DFT results

rev-vdW-DF2 run on CsAs4O6F (Amm2, #38) finished: heat of formation = -1.49 eV/atom
r²SCAN run on YMnCo4 (P-6m2, #187) finished: heat of formation = -0.13 eV/atom
r²SCAN run on Hf2CoCuSn2 (P3m1) finished: heat of formation = -0.36 eV/atom
r²SCAN+rVV10 run on CsAgHgTe2 (Cmme, #67) finished: heat of formation = -0.52 eV/atom
r²SCAN run on LiCa2Si2 (P4/mbm, #127) finished: heat of formation = -0.43 eV/atom
GGA-PBE run on TlAgTe (P6_3/mmc, #194) finished: heat of formation = -0.21 eV/atom; vs observed: TlAgTe (Pnma): formation enthalpy -63.59 kJ/mol (298 K, EMF)
r²SCAN+U run on Fe3TiO6 (P1, #1) finished: heat of formation = -2.14 eV/atom
r²SCAN+rVV10 run on Li2PdF6 (P42/mnm) finished: heat of formation = -2.32 eV/atom
r²SCAN run on EuIr3P (I4mm) finished: heat of formation = -0.69 eV/atom
r²SCAN run on Lu2H2TeSe (Pmc2_1, #26) finished: heat of formation = -1.35 eV/atom
r²SCAN run on BaPdP2 (I4/mmm, #139), nonmagnetic calculation finished: heat of formation = -0.81 eV/atom
r²SCAN+rVV10 run on MoO3 (Cmcm, #63) finished: heat of formation = -1.97 eV/atom; vs observed: MoO3 (molybdite, Pnma): formation enthalpy -745.2 kJ/mol (298.15 K)
r²SCAN+rVV10 run on Li6Co3I14 (P-1, #2) finished: heat of formation = -0.77 eV/atom
r²SCAN+U run on YFe2AsF4 (C2, #5) finished: heat of formation = -2.54 eV/atom
r²SCAN run on ScInF6 (Imma, #74) finished: heat of formation = -3.51 eV/atom
r²SCAN+U run on CsNi3F12 (P-1, #2) finished: heat of formation = -1.80 eV/atom